DFT results

1. Sr2TiGeO6 (Fm-3m, no. 225), keeping the Sr2HfGeO6 lattice: r2SCAN (remark: doubtful) electron effective mass m* 1.86 m_0
2. FeNi2 (I4/mmm, no. 139), (001)-plane biaxial strain: +0.8%: PBEsol lattice parameter along the a axis 2.491 Å, cell length c 10.35 Å, crystallographic density D_x 8.956 g/cm³, average nearest-neighbor distance 2.462 Å, minimum first-shell coordination distance d_min of Fe 2.462 Å, longest Fe–X distance (X = first-shell neighbor) 2.491 Å; vs experiment: unstrained FeNi2 (awaruite, Pm-3m): density = 8.1 g/cm³ (natural mineral, specific gravity, minor Co, S and SiO2)
3. face-centered cubic Rh: PBEsol (remark: doubtful) bulk modulus B 298 GPa; vs experiment: bulk modulus = 280 GPa (fcc, 298 K, annealed)
4. Rh5B4 (P63/mmc, no. 194), under uniaxial strain of -1% in the [11-20] direction: r2SCAN theoretical band gap 0.00 eV
5. BaSnO3 (Pm-3m, no. 221), keeping the BaFeO3 lattice: r2SCAN Poisson's ratio (Voigt–Reuss–Hill average) 0.285, longitudinal wave velocity of the polycrystalline aggregate 7.784 km/s, polycrystalline transverse sound velocity 4.271 km/s, Θ_D (elastic) 615.1 K; vs experiment: unstrained BaSnO3 (Pm-3m): Poisson's ratio = 0.22 (ceramic, 298 K, 95% dense, derived from measured E and G), longitudinal speed of sound = 6.373 km/s (polycrystal, 95% dense, ultrasonic pulse-echo), transverse speed of sound = 3814 m/s (ceramic, 95% dense, ultrasonic pulse-echo), Debye temperature = 522 K (polycrystal, 95% dense, from elastic constants, ultrasonic pulse-echo sound speeds)
6. Fe4CoNi (Pm, no. 6), +6.75% shear, axes [100] and [010]: PBE magnetic moment 2.06 μB per atom
7. Rb2NiTe2 (Immm), -1% uniaxial strain along [010]: AM05 theoretical direct band gap 0.427 eV
8. NaTaO3 (Amm2, no. 38): SevenNet-l3i5 (machine-learned potential) V/N 12.7 Å3/atom; vs experiment: NaTaO3 (Pnma): volume = 11.74 Å³/atom (diffraction)
9. ordered Hf0.5Zr0.5O2 (I41/a, no. 88), under uniaxial strain of -0.5% in the [001] direction: PBE strain-induced change in total energy 0.295 meV atom⁻¹, stress along the uniaxial loading direction (positive for tension) -1.297 GPa
10. ordered TlI0.5Br0.5 (P4/mmm, no. 123): r²SCAN+rVV10 electron effective mass m* 0.32 m_0
11. Ga2SeS (P-6m2), -0.8% uniaxial strain along [1-100]: r²SCAN+rVV10 theoretical band gap 1.49 eV
12. WSiC2 (P3m1), P3m1 order with 25% unlike pairs: PBEsol electronic density of states near the Fermi level (within about 0.4 eV) 0.360 states/eV per atom, energy relative to the ordered P63mc structure -97.81 meV atom⁻¹
13. pyrochlore Cd2Ta2O7: HSE06@PBE theoretical direct band gap 4.107 eV
14. Y2O3 (P21/m, no. 11): LDA V/N 13.0 Å3/atom; vs experiment: Y2O3 (Ia-3): volume = 15.07 Å³/atom (298 K, diffraction)
15. ordered AlP0.75As0.25 (R3m, no. 160): PET-MAD-S 1.6 (machine-learned potential) (remark: without LO-TO splitting) maximum zone-center phonon frequency (no LO-TO splitting) 467 1/cm
16. Ga2AlN3 (Cmc21), -2.4% biaxial strain in the (001) plane: HSE06@PBE theoretical direct band gap 4.103 eV; vs experiment: Ga2AlN3 (alloy, P63mc): band gap = 4.09 eV (film, photoluminescence peak)
17. 3R-NbS2: PBE+D3(BJ) lattice parameter along the a axis 3.299 Å, cell length c 17.64 Å, crystallographic density D_x 4.703 g/cm³, average nearest-neighbor distance 2.465 Å, minimum first-shell coordination distance d_min of Nb 2.462 Å, longest Nb–X distance (X = first-shell neighbor) 2.469 Å; vs experiment: a = 3.33, c = 17.81 Å (rhombohedral), density = 4.4 g/cm³ (rhombohedral, 298 K)
18. bcc Fe (Im-3m): rSCAN magnetic moment 2.63 μB per atom; vs experiment: saturation moment per atom = 2.2 μB (bcc)
19. Pb2HfSnO6 (Pmm2): LDA theoretical band gap 2.31 eV
20. InGaAlAs3 (P3m1, no. 156): PET-OMAD-S (machine-learned potential) G_VRH 30.52 GPa, polycrystalline Young's modulus (Hill) 78.24 GPa, second-order elastic constant C11 101.0 GPa, second-order elastic constant C12 42.43 GPa, second-order elastic constant C13 31.26 GPa, second-order elastic constant C33 126.7 GPa
21. ordered Sn0.4Si0.6C (R3m, no. 160): TPSS theoretical band gap 0.62 eV
22. rock-salt SnSe (Fm-3m), -0.8% biaxial strain in the (001) plane: SevenNet-l3i5 (machine-learned potential) strain-induced change in total energy 1.387 meV atom⁻¹, average in-plane normal stress (+ tensile, − compressive) -1.017 GPa
23. ordered Zn0.5Cd0.5Ni2O4 (F-43m, no. 216), keeping the ZnCdRh4O8 lattice: PBEsol electronic density of states near the Fermi level (within about 0.4 eV) 0.539 states/eV per atom, DOS spin polarization near E_F 72.54 %, largest atomic spin magnetic moment 0.754 μB
24. cubic BaTiO3 (Pm-3m), +1.5% shear strain between [110] and [001]: PBEsol average nearest-neighbor distance 2.153 Å, minimum first-shell coordination distance d_min of O 1.991 Å, longest O–X distance (X = first-shell neighbor) 1.991 Å
25. AgNbO3 (C2/m): PBEsol V/N 16.2 Å3/atom; vs experiment: AgNbO3 (Pbcm): volume = 12.15 Å³/atom (292 K, diffraction)
26. RuCoNi2Si8 (P2/m), -1% biaxial strain in the (001) plane: PBEsol electronic density of states near the Fermi level (within about 0.4 eV) 0.247 states/eV per atom
27. Co3In2Te2 (R-3m), spins alternating (0001) planes: PBEsol magnetic moment 0.00 μB per atom
28. KMgSb (P4/nmm), -3% biaxial strain in the (001) plane: LDA (remark: doubtful) hole effective mass (harmonic mean over directions) 0.465 m_0
29. Li2MnF6 (P42/mnm, no. 136), (001)-plane biaxial strain: -2.4%: PBEsol lattice parameter along the a axis 4.460 Å, cell length c 8.902 Å, crystallographic density D_x 3.428 g/cm³, average nearest-neighbor distance 1.840 Å, minimum first-shell coordination distance d_min of F 1.805 Å, longest F–X distance (X = first-shell neighbor) 2.039 Å
30. NbSSe, 2D slab: PBEsol electronic density of states near the Fermi level (within about 0.2 eV) 0.891 states/eV per atom
31. Ge7Si3 (R3m): PBE V/N 22.8 Å3/atom
32. Sb3AsSe3 (R3m, no. 160), under uniaxial strain of +2.4% in the [1-100] direction: LDA strain-induced change in total energy 1.102 meV atom⁻¹, stress along the uniaxial loading direction (positive for tension) 0.552 GPa